Simulation summary

formula & space group & functional & remark & aggregate compressional wave velocity V$_{P}$ [km s⁻¹] & transverse wave speed c$_{T}$ in a polycrystalline solid [km s⁻¹] & Debye temperature (elastic) [K] & experiment \\
\hline
W$_{3}$TaMo$_{2}$Al$_{2}$ & Pmm2 & DFT (PBEsol) & - & 5.687 & 3.213 & 427.8 & - \\
In$_{5}$NAsP$_{2}$Sb & Pm & PET-OMAD-S (machine-learned potential) & - & 4.053 & 2.020 & 229.5 & - \\
PdInPb & Ima2 & HSE06 hybrid DFT & - & 3.312 & 1.687 & 201.5 & - \\
Co3PdNi6 & P21/m & DFT (PBEsol) & - & 6.178 & 3.307 & 496.6 & - \\
PdAu$_{5}$Cu$_{4}$ & Cmmm & DFT (PBEsol) & - & 3.914 & 1.716 & 236.4 & - \\
cubic TiS2 & Fd-3m & MACE-MPA-0 (machine-learned potential) & - & 4.960 & 2.800 & 341.3 & TiS2 (P-3m1): Debye temperature 234 K (calorimetric, from T^3 term, counting one atom per mole, low-temperature heat capacity) \\
Ga$_{3}$SiCP$_{2}$N & Pm & PET-OMat-S (machine-learned potential) & - & 6.892 & 4.021 & 533.7 & - \\
Ti$_{2}$W$_{10}$AlCu$_{3}$ & Fmm2 & DFT (PBEsol) & - & 5.023 & 2.560 & 347.8 & - \\
NaLi$_{3}$Mn$_{2}$Br$_{4}$Cl$_{4}$ & Pm & DFT (PBEsol) & - & 3.454 & 1.986 & 233.8 & - \\
Ta$_{3}$WMo$_{4}$Ru$_{4}$Pt$_{4}$ & Immm & DFT (PBEsol) & - & 5.596 & 3.081 & 414.7 & - \\
V$_{2}$Mo$_{2}$Si$_{7}$Ge & Cm & DFT (PBEsol) & - & 8.247 & 5.113 & 711.8 & - \\
TaMo$_{3}$Rh$_{2}$Co$_{2}$ & Fmm2 & r2SCAN meta-GGA & - & 5.900 & 2.986 & 414.4 & - \\
LiUFe$_{4}$P$_{4}$ & Cmmm & DFT (PBEsol) & - & 6.486 & 3.643 & 517.4 & - \\
Nb$_{3}$V$_{3}$IrAu & R3 & HSE06 hybrid DFT & - & 5.660 & 2.960 & 395.7 & - \\
Sr$_{2}$LaYO$_{8}$ & Cm & DFT (PBEsol) & - & 4.744 & 2.266 & 307.1 & - \\
Ba$_{2}$IrO$_{6}$ & Fm$\bar{3}$m & SevenNet-l3i5 (machine-learned potential) & - & 3.285 & 1.585 & 210.3 & - \\
SrCaSn & F$\bar{4}$3m & PET-OMAD-S (machine-learned potential) & - & 3.388 & 1.692 & 168.3 & - \\
SrMn$_{2}$Si$_{2}$ & Fmmm & DFT (PBEsol) & - & 5.677 & 3.480 & 445.0 & - \\
In6Ga2PtO8 & Fm-3m & HSE06 hybrid DFT & - & 5.457 & 2.841 & 385.5 & - \\
Hf$_{2}$WTiO$_{8}$ & Immm & DFT (PBEsol) & - & 6.388 & 3.238 & 476.2 & - \\
Hf$_{2}$WAl$_{2}$Ga & C2/m & DFT (PBEsol) & - & 5.110 & 2.985 & 383.2 & - \\
Mg$_{3}$HgTe$_{2}$Se$_{2}$ & Cmm2 & DFT (PBEsol) & - & 3.524 & 1.667 & 179.6 & - \\
rocksalt uranium nitride & - & r2SCAN meta-GGA & doubtful & 4.467 & 2.151 & 294.8 & longitudinal speed of sound 4.8 km/s (corrected to zero porosity, by ultrasonic pulse-echo, on a polycrystal), transverse speed of sound 2.75 km/s (polycrystal, ultrasonic pulse-echo), Debye temperature 324 K (NaCl type, calorimetric, from specific heat at 1.3 to 4.6 K) \\
Co$_{5}$GaC$_{2}$ & Immm & DFT (PBEsol) & not the ground state & 6.779 & 3.490 & 552.7 & - \\